Simulation summary

When CdSn2Se2Te (space group C2/c) (C2 order with 56% unlike pairs) is calculated with PET-OMat-S (machine-learned potential), the bulk modulus B is 33 GPa.
We ran DFT (PBEsol) on ThSbS (space group P4/nmm) (at the lattice parameters of ThSbSe) and found that its lowest optical phonon frequency at Γ (imaginary shown as negative) is 56.07 1/cm.
When HfSiC2 (space group P6_3mc) is calculated with DFT (PBEsol) (remark: doubtful), the ⟨ε∞⟩ is 12.93 and the direction-averaged n(0) is 3.596.
We ran DFT (PBE) on Ti3Bi (space group P63/mmc) and found that its lattice parameter a is 6.002 Å, its unit-cell edge length c is 4.832 Å, its crystal density is 7.769 g cm⁻³, its average nearest-neighbor distance is 2.885 Å, its distance from titanium to the closest atom in its first coordination shell is 2.846 Å and its d_max from Ti to its first coordination shell is 3.156 Å.
When ordered Ga0.4Al0.6N (space group I-4m2) (P = 6 GPa) is calculated with PW91, the theoretical band gap is 3.11 eV. In experiments on Ga0.4Al0.6N (alloy, P63mc), the band gap is 5.0 eV (film, 10 K, band-edge photoluminescence peak).
When Mo12NiSi3 (space group Pmmm) is calculated with DFT (PBE), the highest spin moment of any atom is 0.000 μB.
We ran r2SCAN+D3(BJ) on ordered In0.5Ga0.5Se0.75Te0.25 (space group Fmm2) (strained +5.4% in shear between [010] and [001]) (remark: doubtful: the gap is so narrow that the bands may be crossed or inverted) and found that its theoretical direct gap Eg,dir is 0.375 eV.
We ran PBE+U on GdRuSn4 (space group I4/mcm) and found that its lattice parameter a is 6.737 Å and its unit-cell edge length c is 13.03 Å.
We ran GLLB-SC on ordered Zn0.5Cd0.5Se0.5Te0.5 (space group Pmm2) and found that its theoretical band gap is 1.37 eV.
When ordered Cu3Sn0.5Si0.5 (space group Pmm2) is calculated with PET-OMAD-S (machine-learned potential), the Voigt–Reuss–Hill shear modulus is 46.44 GPa and the E_Hill is 124.5 GPa.
We ran PET-MAD-S 1.6 (machine-learned potential) on galena (PbS) (space group Fm-3m) and found that its mean atomic volume is 26.8 Å³/atom. Experimentally, PbS (Fm-3m) has a volume of 26.15 Å³/atom (diffraction).
When cubic Laves phase TiCo2 is calculated with CHGNet 0.3.0 (machine-learned potential), the lowest optical phonon frequency at Γ (imaginary shown as negative) is -109.1 1/cm.
We ran DFT (PBE) on AuSb2 (space group Fm-3m) (on the lattice of AuGa2) and found that its mean density of states in a window of roughly ±0.2 eV centred on EF is 0.371 states/eV per atom, its elastic tensor component C11 is 279.6 GPa, its elastic tensor component C12 is 259.1 GPa and its elastic tensor component C44 is -24.16 GPa.
We ran CHGNet 0.3.0+D3(BJ) (machine-learned potential) on ordered In0.75Ga0.25N (space group Pm) (+1.5% (001) biaxial strain) and found that its mean atomic volume is 14.7 Å³/atom.
We ran HSE06@PBE on suredaite (PbSnS3) and found that its theoretical band gap is 1.73 eV. Measurements on PbSnS3 (Pnma) find a band gap of 1.05 eV (orthorhombic).
We ran PW91 on a two-dimensional structure of AgBiCl4 and found that its electron affinity χ is 4.68 eV.
We ran DFT (PBE) on ordered CuGa0.5Al0.5O2 (space group P-3m1) and found that its me* is 0.52 m_0.
When PtCoSi2 (space group P4/mmm) is calculated with DFT (PBEsol), the mean atomic volume is 12.3 Å³/atom.
We ran DFT (PBEsol) on ordered ZnS0.8Se0.2 (space group R3m) (P = 12 GPa) and found that its theoretical direct gap Eg,dir is 2.038 eV.
We ran LAK on ZrSi2O6 (space group C222) (P = 1.5 GPa) (remark: doubtful) and found that its direction-averaged hole mass mh (harmonic mean) is 1.887 m_0.
We ran rev-vdW-DF2 on Ge5SnN8 (space group Pm) and found that its theoretical band gap is 1.50 eV.
When Pb4MoWCr2O12 (space group I4/mmm) is calculated with HSEsol (remark: not the ground state; doubtful), the theoretical band gap is 0.00 eV.
We ran DFT (LDA) on VSi3C4 (space group P3m1) (remark: doubtful: it includes the strain energy of another functional's geometry) and found that its formation energy from the elements is -0.06 eV/atom.
We ran DFT (PBEsol) on Hf2MoN3 (space group P-3m1) and found that its mean atomic volume is 10.8 Å³/atom.